Calculated properties

Within DFT-PBEsol, trigonal FeCo₃Pt₂ (space group P3m1) (remark: doubtful) is found to have a net spin moment of 1.35 μ_B/atom. cubic MoCrTe₆ (space group Fm3̄m) was studied in DFT (LDA), where its net spin moment equals 0.26 μ_B/atom. Within HSEsol, tetragonal Li₂CrSe₂ (space group P4̄m2) is found to have a net spin moment of 0.80 μ_B/atom. Within DFT-r2SCAN, L21 Co₂FeSi is found to have a net spin moment of 1.50 μ_B/atom. In experiments on it, the saturation moment per atom is 1.492 μB (L2_1 Heusler, 5 K, SQUID magnetometry). Within DFT-r2SCAN, Ba2VPtO6 (space group Fm-3m) is found to have a net spin moment of 0.08 μ_B/atom. Within DFT-r2SCAN, MgFe3Si2O8 (space group C2/m) is found to have a net spin moment of 0.00 μ_B/atom. Within r2SCAN+rVV10, rhombohedral TiFeCl₆ (space group R3) is found to have a net spin moment of 0.50 μ_B/atom. spinel copper(II) gallate was studied in DFT-PBEsol, where its net spin moment equals 0.14 μ_B/atom. Within DFT-r2SCAN, orthorhombic Co₃Cu₃In₂Bi₂ (space group Pmm2) is found to have a net spin moment of 0.29 μ_B/atom. Within DFT (LDA), a sheet of VSnSe4 is found to have a net spin moment of 0.00 μ_B/atom. Within DFT-r2SCAN, C15 ZrMn2 (space group Fd-3m) (spins alternating (001) planes) is found to have a net spin moment of 0.00 μ_B/atom. Within DFT-PBEsol, orthorhombic TaMnH (space group Amm2) is found to have a net spin moment of 0.45 μ_B/atom.